Simulation summary

With PET-OMat-S (machine-learned potential), we obtain for triclinic AgInGeTeS3 [P1] a heat of formation of -0.34 eV per atom.

With r2SCAN, we obtain for NaLaSSe [R3m] a D_calc of 4.189 g cm⁻³, a mean NN distance of 2.966 Å, a length of lattice vector a of 4.297 Å, a c-axis length of 20.30 Å and a mean bond length between the Na site and its 6 nearest neighbours of 3.049 Å.

With AM05, we obtain for monoclinic ordered Ba0.5Sr1.5Pd2Ag [C2] an atomic volume of 24.2 Å³/atom.

In the lab, unstrained ZrS (P4/nmm) shows a volume of 19.88 Å³/atom (diffraction). Calculations on ZrS [P4/nmm] (+2% biaxial strain in the (001) plane) with HSE06 yield an atomic volume of 18.0 Å³/atom.

With DSH, we obtain for InAl2PAs2 [Imm2] (at 1 GPa) a computed direct band gap of 2.528 eV.

With PET-MAD-S 1.6 (machine-learned potential), we obtain for LiCaZnF6 [P312] a bulk modulus K of 66 GPa.

With Stillinger-Weber (force field), we obtain for rhombohedral ordered ZnS0.4Te0.6 [R3m] (remark: without LO-TO splitting) a top zone-centre optical mode of 413 cm-1.

As measured, Al0.5In0.5P (alloy, F-43m) has a smallest direct gap of 2.69 eV (film, 5 K). With r2SCANh, we obtain for InAlP2 [P-4m2] (+3% biaxial strain in the (100) plane, other dimensions held) a computed bandgap of 2.01 eV.

Calculations on monoclinic Pb2SnF8 [C2/m] with HSE06 yield a computed direct band gap of 5.839 eV.

With HSE06, we obtain for cubic ScGaF6 [Fm-3m] an atomic volume of 14.9 Å³/atom.

With OFR2, we obtain for cubic CsVAs2 [Fd-3m] an atomic volume of 35.6 Å³/atom.

Calculations on SrAu2AgZn2 [P-3m1] with PBEsol yield a frequency of the lowest Γ-point optical mode (negative values denote imaginary frequencies) of 54.77 cm-1, a phonon-induced electrical resistivity parallel to the basal plane at room temperature of 8.871 micro-ohm cm, a c-axis resistivity due to electron-phonon scattering at room temperature of 25.33 micro-ohm cm, a λ of 0.321 and a 300 K electron mean free path of 12.61 nm.